crystal; symmetry; system; method; atomic volume [Å³ per atom]; experimental value
Ca2Hf2S3O3; Fmm2; -; PET-OMat-S (machine-learned potential); 17.9; -
intermetallic Zr4Ti4ZnAg3; I4mm; -; r2SCAN+SOC; 18.9; -
C9Cl5N; P-1; -; rVV10; 16.9; -
CaLaY2Te4; P2/m; -; PBEsol; 29.8; -
strontium titanium iron oxide (Sr3TiFe2O9); P4/mmm; ε_[110] = +1.6%, uniaxial; PET-OMat-S (machine-learned potential); 12.1; -
lithium manganese copper oxide (Li14MnCuO9); P3; -; r2SCAN; 9.1; -
Ba2BiCa2SSb; I4mm; -; PBEsol; 34.7; -
Sn7Si; Cm; -; AM05; 33.1; -
CrRhPtPd; P4mm; +3% biaxial strain in the (100) plane; MACE-MPA-0 (machine-learned potential); 15.0; -
AuOSY; Cmme; -1% (001) biaxial strain; PBEsol; 16.9; -
BiAlF6; R-3; -; PBEsol; 14.3; -
uranium cobalt arsenide (UCoAs2); P4/nmm; -; MACE-MPA-0 (machine-learned potential); 17.8; volume = 17.95 Å³/atom (diffraction)
HfPtS3Te; P3m1; ε_[0001] = +4.5%, uniaxial; LDA; 22.0; -
intermetallic FePdNi; Amm2; -; EAM (force field); 12.6; -
Bi2GeHg; I-42d; -; r2SCAN; 35.1; -
intermetallic CoNi12Ag3; P4/mmm; -; PBEsol; 11.5; -
AgBa2O6Sb; I4/m; -; r2SCAN; 14.6; -
I2MgO2Sr2; C2/m; -; PET-OMat-S (machine-learned potential); 25.7; -
W18O49 (tungsten violet oxide); P2/m; -0.75% (001) biaxial strain; PBEsol; 13.0; unstrained W18O49 (P2/m): volume = 13.13 Å³/atom (diffraction)
WMo2Se4Te2; P-6m2; -; LDA; 21.9; -
KZnCoH6; P312; -; PBEsol; 10.5; -
Cs2F6NNa; Fm-3m; -; r2SCAN+D4+SOC; 15.6; -
intermetallic MoIrRh3Ni3; P-4m2; -; LDA; 12.4; -
La2Pd4Al3Si; P-4m2; +1.6% biaxial strain in the (100) plane; r2SCAN+SOC; 19.7; -